GGA-PBEsol gives wurtzite InN (P63mc) (-3.6% biaxial strain in the (11-20) plane) a lattice constant a of 3.478 Å, a lattice constant c of 5.510 Å, a density of 7.161 g/cm³, a mean distance to the nearest neighbour of 2.134 Å, a shortest distance from In to its first shell of neighbours of 2.134 Å and a longest distance from In to its first shell of neighbours of 2.141 Å. In the lab, unstrained InN (wurtzite, P63mc) shows a = 3.53, c = 5.7 Å (powder X-ray diffraction) and a density of 6.88 g/cm³ (300 K). r²SCAN predicts that ordered Ta$_{0.75}$Nb$_{0.25}$N (#8) has a lattice constant a of 5.914 Å, a lattice constant b of 11.25 Å, a lattice constant c of 2.957 Å, a density of 13.48 g/cm³ and a mean distance to the nearest neighbour of 2.205 Å. PBE+U predicts that Sr$_{2}$Cu$_{2}$VO$_{5}$ (#71) has a lattice constant a of 3.464 Å, a lattice constant b of 4.010 Å and a lattice constant c of 19.25 Å. GGA-PBEsol gives ScFeO$_{3}$ (#161) a lattice constant a of 5.053 Å, a lattice constant c of 13.27 Å, a density of 5.054 g/cm³ and a mean distance to the nearest neighbour of 1.936 Å. In experiments on it, a = 5.197, c = 13.936 Å (powder).